DFT results

L12 TaCo3 by PBE (remark: without LO-TO splitting) -> maximum zone-center phonon frequency (no LO-TO splitting) 256 cm⁻¹
Sb2Te3 (space group R-3m) by PBE+D3(BJ) (remark: without LO-TO splitting) -> maximum zone-center phonon frequency (no LO-TO splitting) 168 cm⁻¹ [measured: highest zone-centre phonon 165 cm⁻¹ (rhombohedral, Raman spectroscopy)]
Ge3Si (space group P3m1), +1.5% biaxial strain in the (0001) plane by r²SCAN (remark: without LO-TO splitting) -> maximum zone-center phonon frequency (no LO-TO splitting) 400 cm⁻¹
rock salt zinc oxide (space group Fm-3m) by PBE (remark: without LO-TO splitting) -> maximum zone-center phonon frequency (no LO-TO splitting) 210 cm⁻¹ [measured: ZnO (P63mc): highest zone-centre phonon 552 cm⁻¹ (the silent B1 mode, at 10 K, by inelastic neutron scattering, on a single crystal)]
MgZnSe2 (space group R3m) by LDA (remark: without LO-TO splitting) -> maximum zone-center phonon frequency (no LO-TO splitting) 304 cm⁻¹
ZrSiGe2 (space group P3m1) by MACE-MPA-0 (machine-learned potential) (remark: without LO-TO splitting) -> maximum zone-center phonon frequency (no LO-TO splitting) 332 cm⁻¹
C (space group Fd-3m) by PBE+D4 (remark: without LO-TO splitting) -> maximum zone-center phonon frequency (no LO-TO splitting) 1305 cm⁻¹ [measured: highest zone-centre phonon 1332 cm⁻¹ (diamond, single crystal, Raman)]
KBe2BO3F2 (space group R32), at 15 gigapascals by PBEsol (remark: without LO-TO splitting) -> maximum zone-center phonon frequency (no LO-TO splitting) 1313 cm⁻¹
RuBi2FeO6 (space group R3) by PET-OMat-S (machine-learned potential) (remark: without LO-TO splitting) -> maximum zone-center phonon frequency (no LO-TO splitting) 605 cm⁻¹
MgZnO2 (space group P4/mmm), (001) in-plane biaxial strain of +3% by PET-OMat-S+D3(BJ) (machine-learned potential) (remark: without LO-TO splitting) -> maximum zone-center phonon frequency (no LO-TO splitting) 552 cm⁻¹
Cd2SeTe (space group R3m) by SevenNet-l3i5 (machine-learned potential) (remark: without LO-TO splitting) -> maximum zone-center phonon frequency (no LO-TO splitting) 164 cm⁻¹
CdFe4P4S (space group I4/mmm) by MACE-MPA-0 (machine-learned potential) (remark: without LO-TO splitting) -> maximum zone-center phonon frequency (no LO-TO splitting) 600 cm⁻¹